First-principles data

zinc-blende cadmium telluride, at 4 GPa / DFT (PBEsol) (remark: doubtful) / average κ<sub>L</sub> at 300 K 2.597 W/(m·K) / mean phonon thermal conductivity κ<sub>ph</sub> at 300 K, excluding phonon-isotope scattering 2.626 W/(m·K); vs experimental value: CdTe (cubic, F-43m) at ambient pressure: thermal conductivity 6.3 W/(m K) (300 K)
ZnTe (F-43m) / DFT (PBEsol) / average κ<sub>L</sub> at 300 K 22.27 W/(m·K) / mean phonon thermal conductivity κ<sub>ph</sub> at 300 K, excluding phonon-isotope scattering 23.56 W/(m·K); vs experimental value: thermal conductivity 0.18 W/(cm K) (cubic, 300 K)
hexagonal zinc sulphide, +3% biaxial strain in the (0001) plane / PET-OMat-S (machine-learned potential) / average κ<sub>L</sub> at 300 K 18.63 W/(m·K) / basal-plane (⊥ c) lattice thermal conductivity at T = 300 K 18.03 W/(m·K) / κ<sub>L</sub> along the c axis at 300 K 19.83 W/(m·K) / mean phonon thermal conductivity κ<sub>ph</sub> at 300 K, excluding phonon-isotope scattering 19.36 W/(m·K); vs experimental value: unstrained ZnS (F-43m): thermal conductivity 27 W/(m K) (m-ZnS grade); unstrained ZnS (wurtzite, P63mc): thermal conductivity 27 W/(m K) (in the basal plane); unstrained ZnS (zincblende, F-43m): thermal conductivity 26.4 W/(m K) (273 K, mineral)
zinc-blende indium phosphide (F-43m, no. 216), -0.75% biaxial strain in the (001) plane / PET-MAD-S 1.6 (machine-learned potential) / average κ<sub>L</sub> at 300 K 75.54 W/(m·K) / basal-plane (⊥ c) lattice thermal conductivity at T = 300 K 73.95 W/(m·K) / κ<sub>L</sub> along the c axis at 300 K 78.72 W/(m·K) / mean phonon thermal conductivity κ<sub>ph</sub> at 300 K, excluding phonon-isotope scattering 76.33 W/(m·K); vs experimental value: unstrained InP (F-43m): thermal conductivity 68 W/(m K) (300 K, handbook value); unstrained InP (zincblende, F-43m): thermal conductivity 0.7 W/(cm K) (300 K)